Formula & Space group & Functional & Mean atomic volume [Å³ per atom] & experiment \\
\hline
MgP3SiZn & Cc & DFT-r2SCAN & 21 & - \\
Ba2BeSi3 & Imm2 & r²SCAN+rVV10 & 24 & - \\
BiCs2Tl & Fm-3m & r²SCAN+rVV10 & 45 & - \\
rubidium metaarsenite & I-4 & DFT-r2SCAN & 21 & RbAsO2 (Pbcm): volume 19.13 Å³/atom (diffraction) \\
CaF5NbO & I4mm & DFT-r2SCAN & 19 & - \\
cubic potassium hexabromopalladate(IV) & - & HSE06+D3 & 29 & - \\
CeO4Ti & I41/amd & r²SCAN+rVV10 & 14 & - \\
Ag2Te3 & C2/c & r²SCAN+rVV10 & 27 & - \\